DFT results

fcc rhodium / SCAN / near-Fermi-level density of states (DOS, window half-width ≈ 0.4 eV): 1.266 states/eV per atom
cubic zinc sulfide / GW (G0W0@PBE) / computed E_g: 3.37 eV [measured: band gap = 3.8 eV (sphalerite, p-type)]
A15 Mo3Ge / LDA / volume: 14.5 Å^3/atom
hexagonal close-packed lithium / PET-OMAD-S (machine-learned potential) / Voigt–Reuss–Hill shear modulus: 4.49 GPa / Hill-averaged Young's modulus: 12.07 GPa / C11: 18.71 GPa / C12: 13.20 GPa / C13: 6.33 GPa / C33: 26.61 GPa [measured: Li (phase not stated): shear modulus = 4.24 GPa (83 K), Young's modulus = 11.47 GPa (83 K)]
ordered Na0.5Li0.5Cl in P4/mmm / GW (G0W0@PBE) / computed E_g: 8.27 eV
w-aluminum nitride / r2SCAN+D3(BJ) / volume: 10.3 Å^3/atom [measured: volume = 10.43 Å³/atom (diffraction)]
hcp lutetium, biaxially strained by +1% in the (0001) plane / r2SCAN / volume: 29.4 Å^3/atom [measured: unstrained Lu (P63/mmc): volume = 29.50 Å³/atom (diffraction)]
WTe2 in R3m / HSE06@PBE / computed E_g (direct): 1.495 eV
PtTe2 in P-3m1 / PET-OMAD-S (machine-learned potential) / Voigt–Reuss–Hill shear modulus: 23.73 GPa / Hill-averaged Young's modulus: 63.24 GPa / C11: 150.7 GPa / C12: 53.64 GPa / C13: 51.69 GPa / C33: 51.77 GPa
AlB2-type scandium diboride / LDA / near-Fermi-level density of states (DOS, window half-width ≈ 0.4 eV): 0.288 states/eV per atom
zinc-blende Si0.5Ge0.5 in F-43m / LDA / average electron effective mass: 0.26 m_0
TiMoN in I4_1md / PET-OMat-S (machine-learned potential) / volume: 12.4 Å^3/atom
AuZnAs in F-43m / PET-OMat-S (machine-learned potential) (remark: without LO-TO splitting) / highest optical phonon frequency at Γ: 89 cm⁻¹
ZrPdSn in F-43m / PBEsol / volume: 20.9 Å^3/atom [measured: volume = 21.05 Å³/atom (diffraction)]
AlBN2 in R3m, biaxially strained by -1% in the (11-20) plane / PBEsol / computed E_g: 2.97 eV
ordered Sc0.5In0.5N in R3m, biaxially strained by -1.6% in the (0001) plane / LDA / volume: 14.2 Å^3/atom